Computed values

1. ordered W<sub>0.5</sub>Mo<sub>0.5</sub>S<sub>0.75</sub>Se<sub>1.25</sub> [Pm], +2.4% biaxial strain in the (001) plane: MACE-MPA-0+D3(BJ) (machine-learned potential) atomic volume 20 Å3/atom
2. fluorite TiO<sub>2</sub> [Fm-3m]: DFT (LDA) atomic volume 9 Å3/atom; vs lab value: TiO2 (P42/mnm): volume 10.41 Å³/atom (diffraction)
3. Nb2CN [Pmm2]: DFT-PBEsol atomic volume 11 Å3/atom
4. ordered Mg<sub>0.5</sub>Zn<sub>0.5</sub>SnO<sub>3</sub> [R3], +0.75% biaxial strain in the (0001) plane: MACE-MPA-0 (machine-learned potential) atomic volume 12 Å3/atom